First-principles data

We ran HSE06 on infinite-layer CaCuO2 and found that its calculated band gap is 2.38 eV. Measurements on CaCuO2 (P4/mmm) find a band gap of 1.5 eV. When AlHAsO4(OH) in Cm is calculated with r2SCAN+rVV10, the calculated band gap is 3.45 eV. When B2 KCl is calculated with DD-RSH-CAM, the calculated band gap is 8.73 eV. In the lab, KCl (phase not stated) shows a band gap of 8.5 eV (77 K). When Ba3PdPt5 in #164 is calculated with HSE06, the calculated band gap is 0.00 eV. We ran HSE06 on OsSi2P4 in #36 and found that its calculated band gap is 1.71 eV. We ran HSE06 on Cs3TbS3 in #12 (remark: 4f levels left out) and found that its calculated band gap is 3.39 eV. When BaSnF6 in R-3 is calculated with HSE06, the calculated band gap is 7.85 eV. We ran HSE06 on CsBrCl2 in #205 and found that its calculated band gap is 4.01 eV. We ran HSE06 on MgBe4CdAs4 in P-3m1 and found that its calculated band gap is 0.22 eV. When Na2AgPO4 in #121 is calculated with HSE06, the calculated band gap is 3.38 eV. We ran PBE0 on Mn2TaAs2F3 in C2 and found that its calculated band gap is 2.21 eV. We ran HSE06 on Na6BiH2Br in #225 and found that its calculated band gap is 1.93 eV. We ran HSE06 on Ba2AgBi in #225 and found that its calculated band gap is 0.29 eV. We ran r2SCAN+rVV10 on NaCu2O2 in #62 and found that its calculated band gap is 0.86 eV. Measurements on it find an optical gap of 2.25 eV (for light polarised along the Cu²⁺ chains, between 7 and 300 K, by spectroscopic ellipsometry, on a single crystal). When Ba3Ac2Sb2Se3 in R3m is calculated with r2SCAN+rVV10, the calculated band gap is 0.46 eV. We ran HSE06 on GaAlTe3 in Cc and found that its calculated band gap is 1.52 eV. When BaBi2F8 in #166 is calculated with PBE, the calculated band gap is 5.19 eV. When RbKO in Pnma is calculated with HSE06, the calculated band gap is 3.58 eV. When CaOs2Si2 in #139 is calculated with r2SCAN+rVV10, the calculated band gap is 0.00 eV. We ran r2SCAN on CsVN2 in Fd-3m and found that its calculated band gap is 0.75 eV. We ran HSE06 on K3TlS2 in Pn-3m and found that its calculated band gap is 1.38 eV. We ran HSE06 on RbTlO2 in #166 and found that its calculated band gap is 2.08 eV. When ZnBe2Cl6 in #118 is calculated with PBE, the calculated band gap is 4.80 eV. When Mn4WN5 in #4 is calculated with r2SCAN, the calculated band gap is 0.14 eV. When Fe2F7 in #74 is calculated with PBE+U, the calculated band gap is 1.24 eV. We ran PBE on Li2CaSiO4 in #121 and found that its calculated band gap is 5.27 eV. When rock-salt RbF in #225 is calculated with HSE06, the calculated band gap is 7.75 eV. Measurements on it find a band gap of 10.3 eV (NaCl structure). We ran r2SCAN on CaMgVN3 in #9 and found that its calculated band gap is 2.34 eV. We ran r2SCAN on HfSeS in #160 and found that its calculated band gap is 1.05 eV. We ran r2SCAN on K2PtI4 in #123 and found that its calculated band gap is 1.42 eV. We ran r2SCAN+U on CaNiPd3O8 in #166 and found that its calculated band gap is 1.69 eV. We ran r2SCAN+rVV10 on CrAt3 in #148 and found that its calculated band gap is 0.87 eV.